Simulation summary

r2SCAN, at 300 K with vibrations predicts that B19 WIr has a volume at 300 K with vibrations by r2SCAN of 14.96 Å³ per atom. In experiments on it, the volume is 14.78 Å³/atom (diffraction). r2SCAN, at 300 K with vibrations predicts that Y$_3$HfN$_4$ in #65 has a volume at 300 K with vibrations by r2SCAN of 13.83 Å³ per atom. r2SCAN, at 300 K with vibrations predicts that TaW$_3$ in #71 has a volume at 300 K with vibrations by r2SCAN of 16.40 Å³ per atom. r2SCAN, at 300 K with vibrations gives Ti$_3$SiN in #63 a volume at 300 K with vibrations by r2SCAN of 13.14 Å³ per atom. r2SCAN, at 300 K with vibrations predicts that zircon LuVO$_4$ has a volume at 300 K with vibrations by r2SCAN of 12.83 Å³ per atom. Experimentally, LuVO4 (I41/amd) has a volume of 12.80 Å³/atom (298 K, diffraction). r2SCAN, at 300 K with vibrations predicts that GdScO3 in Pnma has a volume at 300 K with vibrations by r2SCAN of 12.64 Å³ per atom. As measured, GdScO3 (Pnma) has a volume of 12.47 Å³/atom (diffraction). r2SCAN, at 300 K with vibrations predicts that Sc$_5$Se$_6$ in #12 has a volume at 300 K with vibrations by r2SCAN of 22.08 Å³ per atom. r2SCAN, at 300 K with vibrations gives pyrochlore Lu$_2$Sn$_2$O$_7$ a volume at 300 K with vibrations by r2SCAN of 12.57 Å³ per atom. r2SCAN, at 300 K with vibrations gives TiV$_2$C$_2$ in #166 a volume at 300 K with vibrations by r2SCAN of 10.66 Å³ per atom. r2SCAN+rVV10, at 300 K with vibrations gives HgGaSbTe in #160 a volume at 300 K with vibrations by r2SCAN of 31.53 Å³ per atom. r2SCAN, at 300 K with vibrations gives Pr$_2$Zr$_2$O$_7$ pyrochlore a volume at 300 K with vibrations by r2SCAN of 14.36 Å³ per atom. r2SCAN, at 300 K with vibrations predicts that orthorhombic PtGe has a volume at 300 K with vibrations by r2SCAN of 16.61 Å³ per atom. Experiment gives it a volume of 16.14 Å³/atom (diffraction). r2SCAN, at 300 K with vibrations gives C14 FeBe$_2$ a volume at 300 K with vibrations by r2SCAN of 8.77 Å³ per atom. In experiments on it, the volume is 8.84 Å³/atom (diffraction). r2SCAN, at 300 K with vibrations predicts that ZrTi2N in Cmmm has a volume at 300 K with vibrations by r2SCAN of 15.25 Å³ per atom. r2SCAN, at 300 K with vibrations gives Hf$_3$GeO$_8$ in #121 a volume at 300 K with vibrations by r2SCAN of 10.93 Å³ per atom. r2SCAN, at 300 K with vibrations gives Ti4Ta2C5 in C2/m a volume at 300 K with vibrations by r2SCAN of 11.55 Å³ per atom. r2SCAN, at 300 K with vibrations predicts that KSr$_2$BiF$_8$ in #139 has a volume at 300 K with vibrations by r2SCAN of 16.59 Å³ per atom. r2SCAN, at 300 K with vibrations gives scheelite-type SrMoO$_4$ a volume at 300 K with vibrations by r2SCAN of 14.83 Å³ per atom. In experiments on it, the volume is 14.71 Å³/atom (diffraction). r2SCAN, at 300 K with vibrations gives MgZr$_3$O in #63 a volume at 300 K with vibrations by r2SCAN of 18.68 Å³ per atom.